{"compound": "trigonal Sn6C5Ge", "space_group": "#156", "method": "rVV10", "cell volume per atom [Å3/atom]": 18.7}
{"compound": "tetragonal rutile tin dioxide", "system": "-1.6% isotropic strain within the (001) plane", "method": "rigid-ion Morse (force field)", "cell volume per atom [Å3/atom]": 11.7, "experiment": "unstrained SnO2 (P42/mnm): volume 11.92 Å³/atom (diffraction)"}
{"compound": "trigonal Cu2CdO3", "space_group": "#156", "system": "+0.8% isotropic strain within the (0001) plane", "method": "PBEsol", "cell volume per atom [Å3/atom]": 12.7}
{"compound": "trigonal titanium orthosilicate", "space_group": "#150", "method": "PBEsol", "cell volume per atom [Å3/atom]": 19.0}
{"compound": "orthorhombic Sn8S2Se3Te3", "space_group": "#25", "system": "+1% isotropic strain within the (010) plane", "method": "SevenNet-0 (machine-learned potential)", "cell volume per atom [Å3/atom]": 30.2}
{"compound": "monoclinic SnSiO4", "space_group": "#3", "method": "r2SCAN", "cell volume per atom [Å3/atom]": 17.3}
{"compound": "monoclinic NiTiGeSi", "space_group": "#6", "system": "uniaxial [100] strain of +3%", "method": "PET-OMat-S (machine-learned potential)", "cell volume per atom [Å3/atom]": 14.5}
{"compound": "cubic gold monosulfide", "space_group": "#216", "method": "PBE", "cell volume per atom [Å3/atom]": 22.9}
{"compound": "α-germanium monosulfide", "space_group": "#62", "system": "at 2 GPa", "method": "r2SCAN", "cell volume per atom [Å3/atom]": 20.5, "experiment": "GeS (Pnma) at ambient pressure: volume 20.48 Å³/atom (diffraction)"}
{"compound": "tetragonal Tl3GeF7", "space_group": "#127", "system": "-0.8% isotropic strain within the (001) plane", "method": "PET-MAD-S 1.6 (machine-learned potential)", "cell volume per atom [Å3/atom]": 16.9}
{"compound": "rhombohedral NbScCS", "space_group": "#160", "system": "uniaxial [0001] strain of -2.4%", "method": "r2SCAN", "cell volume per atom [Å3/atom]": 14.2}
{"compound": "pyrochlore indium disilicate", "method": "PET-OMat-S (machine-learned potential)", "cell volume per atom [Å3/atom]": 9.9, "experiment": "In2Si2O7 (C2/m): volume 11.89 Å³/atom (300 K, diffraction)"}
{"compound": "La3YO6", "space_group": "Pm", "method": "r2SCAN", "cell volume per atom [Å3/atom]": 15.7}
{"compound": "Rh2Sn", "space_group": "Pnma", "system": "-1% uniaxial strain along [010]", "method": "PET-OMat-S (machine-learned potential)", "cell volume per atom [Å3/atom]": 16.1, "experiment": "unstrained Rh2Sn (Pnma): volume 15.94 Å³/atom (diffraction)"}
{"compound": "trigonal In2Al4As4BiP", "space_group": "#156", "system": "at 6 GPa", "method": "PBEsol", "cell volume per atom [Å3/atom]": 23.3}
{"compound": "trigonal Al2Ta3Ti3C4", "space_group": "#156", "method": "PBEsol", "cell volume per atom [Å3/atom]": 12.8}